{"formula": "ordered Si0.5Sn0.5", "sg": "P-6m2", "xc": "HSEsol", "calculated minimum vertical band gap [eV]": 0.628}
{"formula": "Sr2PbSnO6", "sg": "P2_1/c", "xc": "HSE12", "calculated band gap E_g [eV]": 2.74}
{"formula": "Sc3AlO", "sg": "Pmmm", "xc": "PBEsol", "average volume per atom [Å3/atom]": 16.7}
{"formula": "BaSnF6", "sg": "Fm-3m", "case": "+0.8% biaxial strain in the (001) plane", "xc": "HSE06", "calculated minimum vertical band gap [eV]": 8.095, "elastic strain energy [meV per atom]": 1.033, "average of the two in-plane principal stresses (tension taken as positive) [GPa]": 0.847}
{"formula": "MgSb2", "sg": "Pna2_1", "xc": "MS2", "E_f [eV/atom]": -0.14}
{"formula": "MgCd2Be2Te5", "sg": "I-4m2", "case": "+3.38% shear strain between [001] and [110]", "xc": "PBEsol", "elastic strain energy [meV per atom]": 2.178, "shear stress [GPa]": 0.719}
{"formula": "CaScSb", "sg": "P4/nmm", "xc": "rev-vdW-DF2", "calculated band gap E_g [eV]": 0.00}
{"formula": "Ba2BiSbO2Te3", "sg": "Cm", "xc": "MACE-MPA-0 (machine-learned potential)", "average volume per atom [Å3/atom]": 30.9}
{"formula": "anti-ReO3 copper nitride", "case": "+0.75% biaxial strain in the (001) plane", "xc": "PBEsol+D3(BJ)", "average volume per atom [Å3/atom]": 13.2, "lab value": "unstrained Cu3N (Pm-3m): volume = 13.87 Å³/atom (diffraction)"}
{"formula": "Cr4N", "sg": "Cmmm", "xc": "PBEsol+DMFT", "largest paramagnetic-state d-shell local moment at long times [μ_B]": 0.505, "largest instantaneous d-shell magnetic moment [μ_B]": 2.125, "quasiparticle mass enhancement 1/Z": 1.513}
{"formula": "alpha-vanadium pentoxide", "sg": "Pmmn", "case": "+3% biaxial strain in the (100) plane, other dimensions held", "xc": "HSE06", "calculated band gap E_g [eV]": 3.50, "lab value": "unstrained V2O5 (orthorhombic layered (Pmmn)): optical gap = 2.38 eV (optical reflectance)"}
{"formula": "Si4C3Ge", "sg": "I-42m", "xc": "r2SCAN", "calculated band gap E_g [eV]": 0.40}
{"formula": "Hg2Be3S2Te3", "sg": "Imm2", "xc": "r2SCAN", "mass per unit volume [g/cm³]": 6.163, "average nearest-neighbor distance [Å]": 2.425, "a-axis length [Å]": 3.959, "cell parameter along the b axis [Å]": 4.018, "length of lattice vector c [Å]": 29.64, "average distance from the Be site to its 4 nearest neighbors [Å]": 2.347}
{"formula": "GaBNSb", "sg": "P3m1", "case": "+1.2% biaxial strain in the (0001) plane", "xc": "r2SCAN", "a-axis length [Å]": 3.497, "length of lattice vector c [Å]": 5.816, "mass per unit volume [g/cm³]": 5.831, "average nearest-neighbor distance [Å]": 1.870, "shortest B nearest-neighbour distance [Å]": 1.562, "maximum first-shell B–neighbour separation r_max [Å]": 1.562}
{"formula": "InGa3AsBi3", "sg": "Amm2", "case": "+1% biaxial strain in the (001) plane", "xc": "MACE-MPA-0+D3(BJ) (machine-learned potential)", "average volume per atom [Å3/atom]": 30.9}
{"formula": "V5Mo", "sg": "Cmmm", "xc": "HSE06", "E_f [eV/atom]": -0.06}
{"formula": "ordered Ta3Se0.5S0.5", "sg": "Pm-3", "xc": "OFR2", "average volume per atom [Å3/atom]": 16.6}
{"formula": "Sr2RuCdO6", "sg": "C2/m", "xc": "PBEsol", "magnetic moment per atom [Bohr magnetons per atom]": 0.20}
{"formula": "BaAgAl2Si", "sg": "Imm2", "case": "on the lattice of BaMgAl2Si", "xc": "WC", "calculated band gap E_g [eV]": 0.00}
{"formula": "ordered LiIn0.5Al0.5SeS", "sg": "C2", "xc": "DD-PBE0", "calculated band gap E_g [eV]": 3.98}
{"formula": "BaPdSbO6", "sg": "P312", "xc": "HSE06", "calculated band gap E_g [eV]": 0.00}
{"formula": "sodium hydrosulfide (NaHS)", "sg": "P2_1/m", "xc": "CAM-B3LYP", "average volume per atom [Å3/atom]": 17.3}
{"formula": "In3BN2P2", "sg": "P-4m2", "case": "+0.75% biaxial strain in the (001) plane", "xc": "HSE06", "average volume per atom [Å3/atom]": 16.8}
{"formula": "Zn2SSe", "sg": "R3m", "xc": "PBEsol", "calculated band gap E_g [eV]": 1.43}
{"formula": "AlB2-type NbB2", "sg": "P6/mmm", "xc": "optB88-vdW", "average volume per atom [Å3/atom]": 9.3}
{"formula": "CsKNb2O6", "sg": "R3m", "xc": "HSE06", "effective mass of electrons [m_e]": 1.51}
{"formula": "molybdenum dinitride (MoN2)", "sg": "P6_3/mmc", "case": "-1.2% uniaxial strain along [11-20]", "xc": "PBEsol", "elastic strain energy [meV per atom]": 2.091, "uniaxial normal stress (compression negative) [GPa]": -5.812}
{"formula": "6H-silicon carbide", "case": "+2.4% biaxial strain in the (0001) plane, other dimensions held", "xc": "r2SCAN", "elastic strain energy [meV per atom]": 22.04, "average of the two in-plane principal stresses (tension taken as positive) [GPa]": 13.62}
{"formula": "IrPt5", "sg": "C2/m", "xc": "BEEF-vdW", "E_f [eV/atom]": 0.04}
{"formula": "Sc2Ti4O11", "sg": "C2/m", "xc": "MACE-MPA-0 (machine-learned potential)", "E_f [eV/atom]": -3.27}
{"formula": "Rb2TlInO4", "sg": "P2/m", "xc": "r2SCAN", "⟨ε_∞⟩": 4.206, "isotropically averaged refractive index n(λ → ∞)": 2.051}
{"formula": "ZnNbF6", "sg": "P312", "case": "at 5 GPa", "xc": "PBEsol", "average DOS within approximately ±0.2 eV of the Fermi level [states/eV per atom]": 1.314}